Formula & Symmetry & System & Method & Electron affinity [eV] & measured \\
\hline
monoclinic ordered Si$_{1.5}$Ge$_{0.5}$C & No. 9 & (010) face, 10.1 Å film & PBE+D3(BJ) & 4.8 & - \\
rutile-type SiO$_2$ & - & (001) face, 4.0 Å film & PBE+D3(BJ) & 5.0 & SiO2 (amorphous): electron affinity = 0.9 eV (298 K) \\
α-GeSe & No. 62 & two-dimensional (2D) nanosheet, 1 layer & HSE06@PBE & 3.1 & GeSe (Pnma): electron affinity = 4.27 eV (ionisation energy less the band gap) \\
Zn5Se3Te2 & Imm2 & (100) surface, 4.1 Å film & HSE06@PBE & 2.9 & - \\